DFT results

At the HSEsol level, NaYbS2 in R-3m shows a spin magnetic moment μ_S on the ytterbium atom of 0.97 μ_B.
According to r2SCAN+D4, B1 ytterbium monoarsenide has a spin magnetic moment μ_S on the ytterbium atom of 0.47 μ_B. As measured, it has an ordered moment of 0.85 μB (rock salt, for Yb, earlier experiment).
According to r2SCAN+D3, Ba2YbTaO6 in Fm-3m has a spin magnetic moment μ_S on the ytterbium atom of 0.94 μ_B.
According to HSE06+D3, pyrochlore ytterbium dititanate has a spin magnetic moment μ_S on the ytterbium atom of 0.97 μ_B. Experiment gives it an ordered moment of 0.95 μB (for Yb, at 0.06 K, by neutron diffraction, on a powder).
According to HSEsol, Yb2CdS4 in Fd-3m has a spin magnetic moment μ_S on the ytterbium atom of 0.98 μ_B.
According to r2SCANh, double perovskite Sr2YbNbO6 has a spin magnetic moment μ_S on the ytterbium atom of 0.97 μ_B.